Lattice constant c: theory against experiment

CoIn3 (P42/mnm). Measurements give 7.094 Å (diffraction), 7.092 Å (diffraction) and 7.091 Å (single crystal, single-crystal XRD). Calculations give 7.083 Å with DFT (r2SCAN), 7.139 Å with DFT (PBE), 6.923 Å with DFT-LDA and 6.999 Å with DFT (PBEsol).

MoIr3 (P63/mmc). In the lab it is 4.385 Å (polycrystal, X-ray powder diffraction). Calculations give 4.413 Å with DFT (PBE), 4.37 Å with DFT (PBEsol) and 4.387 Å with DFT (r2SCAN).

WOBr4 (I4). Measurements give 3.93 Å and 3.935 Å. Calculations give 3.839 Å with r2SCAN+rVV10.

ErMn2Si2 (I4/mmm). In the lab it is 10.415 Å and 10.42 Å (293 K, powder diffraction). Calculations give 10.2 Å with DFT (PBEsol).

CdI2-type MgI2 (P-3m1). Experiment gives 6.894 Å (hexagonal). Calculations give 6.688 Å with DFT-LDA, 7.612 Å with hybrid DFT (HSE06), 7.842 Å with DFT (PBE), 6.854 Å with optB86b-vdW, 6.846 Å with rev-vdW-DF2, 6.859 Å with vdW-DF-cx, 7.172 Å with DFT (r2SCAN) and 7.71 Å with PBE0.

Ba2Mn2OSe2F2 (I4/mmm). Measurements give 19.592 Å (powder, 295 K, X-ray Rietveld refinement). Calculations give 19.41 Å with DFT (PBEsol).

rutile TaO2. In the lab it is 3.065 Å (tetragonal) and 3.06 Å (rutile). Calculations give 2.842 Å with DFT-LDA, 2.879 Å with DFT (PBE), 2.852 Å with DFT (r2SCAN) and 2.851 Å with DFT (PBEsol).

Nd3CoGaSe7 (P63). Experiment gives 6.427 Å (powder XRD). Calculations give 6.592 Å with DFT (PBE).

TlPd5As (P4/mmm). Measurements give 7.043 Å (powder XRD). Calculations give 7.116 Å with DFT (r2SCAN).

Sr3Cu2Sc2O5S2 (I4/mmm). Measurements give 26.02 Å (powder X-ray diffraction). Calculations give 25.22 Å with DFT-LDA, 25.84 Å with SCAN, 25.6 Å with DFT (PBEsol), 26.04 Å with hybrid DFT (HSE06), 25.77 Å with revTPSS, 25.92 Å with DFT (r2SCAN), 26.38 Å with BEEF-vdW and 26.18 Å with DFT (PBE).

Li3BN2 (I41/amd). Experiment gives 10.35 Å (powder XRD). Calculations give 10.19 Å with DFT (PBEsol).

Dy8CoGa3 (P63mc). Experiment gives 6.871 Å (Pr8CoGa3 type). Calculations give 6.931 Å with DFT (PBE).